With HSE06+D3, we obtain for (H3O)2HfF6 (space group P-3m1) (window: 450 700) (remark: relaxed again to a volume 9% larger than its try's) a highest Γ-point phonon frequency without LO–TO splitting (HSE06) of 3102 cm^-1.

Calculations on KTe2F9 (space group P-1) with HSE06 hybrid DFT yield a calculated bandgap of 6.14 eV.

With r2SCAN+rVV10, we obtain for a (111)-oriented triclinic Hg8Cd3MoTe12 surface (space group P1) a surface energy of 0.29 J/m2.

With r2SCAN+rVV10, we obtain for tetragonal Cu2InAlTe4 (space group I-4) a G of 24 GPa and an E of 63 GPa.

Calculations on Nb2PtTe6 (space group C2/m) with r2SCAN+rVV10 yield a G of 17 GPa and an E of 43 GPa.

Calculations on a (114)-oriented tetragonal V7Ga surface (space group I4/mmm) with r2SCAN meta-GGA yield a surface energy of 2.51 J/m2.

With r2SCAN meta-GGA, we obtain for orthorhombic MgNb2O6 (space group Pbcn) a volume of 11.3 Å³ per atom. As measured, it has a volume of 11.31 Å³/atom (diffraction).

Calculations on B2 TiCo (space group Pm-3m) with OFR2 yield a max. atomic moment of 1.15 Bohr magnetons, a magnetization of 0.39 T, an absolute value of the spin polarization at EF of 67 % and an energy of the lowest non-ferromagnetic order relative to the ferromagnetic state of 48 meV per magnetic atom.